LuNiSi$_3$ (Cmmm)
functional: RPBE
longitudinal sound speed: 5.86 km/s
shear wave velocity: 3.48 km/s
Debye temperature (Θ$_D$): 452 K

As$_2$BaMn$_2$ (I4/mmm), structure from r2SCAN relaxation
functional: G0W0 from r²SCAN
theoretical E$_{gap}$: 0.7 eV
lab value: band gap 0.86 eV (single crystal, infrared transmission)

ZrB12 (Fm-3m)
functional: r²SCAN+rVV10
modulus of elasticity in shear (isotropic): 218 GPa
aggregate Young's modulus: 502 GPa
ν$_{iso}$: 0.153
C11: 452 GPa
C12: 135 GPa
C13: 135 GPa
lab value: C11 443 GPa (low-temperature measurement), C12 129 GPa (low-temperature measurement)

β-AlLi (Fd$\bar{3}$m)
functional: MS2
average volume per atom: 16 Å^3/atom

tetragonal AuBr$_3$Cs perovskite (I4/mmm)
functional: AM05
lattice parameter a: 7.801 Å
cell length c: 11.643 Å
lab value: a = 7.759, c = 11.308 Å (tetragonal distorted perovskite, powder X-ray diffraction)

PbSe$_2$Ta (P$\bar{6}$m2)
functional: HSE06+D3
Debye temperature (Θ$_D$): 182 K
lab value: Debye temperature 161 K (from the low-temperature heat capacity, on a single crystal)

NaCl-type BrRb
functional: PBEsol
maximum phonon frequency at Γ with the non-analytical term correction: 122 1/cm
Γ-point LO phonon wavenumber: 122 1/cm
lab value: zone-centre LO phonon 130 cm⁻¹ (NaCl structure, 80 K, inelastic neutron scattering)

columbite CoNb$_2$O$_6$
functional: r²SCANh
spin moment per Co atom: 2.60 μB

As$_2$Fe$_2$Sr (I4/mmm)
functional: AM05
ΔE$_f$: -0.6 eV/atom

B$_6$P (R$\bar{3}$m)
functional: HSE06+D3
theoretical minimum vertical gap between the valence and conduction bands: 3.49 eV

Cr$_2$MgO$_4$ (Fd$\bar{3}$m)
functional: optB88-vdW
spin moment per Cr atom: 2.35 μB
lab value: ordered moment 2.63 μB (for Cr, 4.2 K)

cubic double perovskite Ba$_2$O$_6$TaYb
functional: r²SCAN0
lattice parameter a: 8.366 Å
lab value: a = 8.39 Å (diffraction)

AlC$_3$Nb$_4$ (P6$_3$/mmc)
functional: revPBE+D3
average volume per atom: 12 Å^3/atom

Ba$_2$Cl$_2$Cu$_3$O$_4$ (I4/mmm)
functional: r²SCANh
lattice parameter a: 5.491 Å
cell length c: 14.098 Å
lab value: a = 5.519, c = 13.834 Å (single crystal, single-crystal X-ray diffraction)

CuB2O4 (I-42d)
functional: r²SCAN+D4
magnetization M: 0.1 μB per atom

monoclinic O$_3$W (P2$_1$/c), structure from r2SCAN relaxation
functional: DD-r²SCANH with spin-orbit coupling
theoretical minimum vertical gap between the valence and conduction bands: 3.36 eV
lab value: smallest direct gap 3.5 eV (direct optical gap, photoelectrochemical)